First-principles data

Ge2Ir2Sr [I4/mmm], Ru_Ir, site fraction 1/10 / r2SCAN meta-GGA / a: 4.211 Å / c-axis lattice parameter: 10.75 Å / ⟨d⟩ from the doped site to its 4 NNs: 2.428 Å / change in average atomic volume: 0.092 %
As3Ga6PSb2 [C2], In_Ga (next to 2 As, 1 P and 1 Sb), site fraction 1/24 / r2SCAN meta-GGA / a: 5.805 Å / cell parameter along the b axis: 17.40 Å / c-axis lattice parameter: 5.803 Å / ⟨d⟩ from the doped site to its 4 NNs: 2.639 Å / change in average atomic volume: 0.939 %
PdPtSi [Pm], As_Si (site 3 of 3), site fraction 1/12 / r2SCAN meta-GGA / a: 6.379 Å / cell parameter along the b axis: 3.580 Å / c-axis lattice parameter: 6.453 Å / ⟨d⟩ from the doped site to its 9 NNs: 2.554 Å / change in average atomic volume: 0.843 %
KIO2F2 [Pca21] / r2SCAN meta-GGA / a: 8.306 Å / cell parameter along the b axis: 6.063 Å / c-axis lattice parameter: 8.331 Å [lab value: a = 8.394 Å (on the paper's own axes)]
Cu3Au-type MnPt3, Co_Mn, doped with 25% cobalt / DFT (PBEsol) / a: 3.865 Å / ⟨d⟩ from the doped site to its 12 NNs: 2.721 Å / change in average atomic volume: -0.626 %
Mg6Sn5Bi [C2/m] / r2SCAN meta-GGA / a: 9.671 Å / cell parameter along the b axis: 14.75 Å / c-axis lattice parameter: 4.598 Å
C4Ta2Ti3 [C2/m], Nb_Ta, site fraction 1/6 / r2SCAN meta-GGA / a: 10.21 Å / cell parameter along the b axis: 3.108 Å / c-axis lattice parameter: 7.532 Å / ⟨d⟩ from the doped site to its 4 NNs: 2.167 Å / change in average atomic volume: 0.137 %
Ba2O6TiZr [Fm-3m], Sc_Zr, site fraction 1/4 / DFT (PBEsol) / a: 8.138 Å / ⟨d⟩ from the doped site to its 6 NNs: 2.112 Å / change in average atomic volume: -0.158 %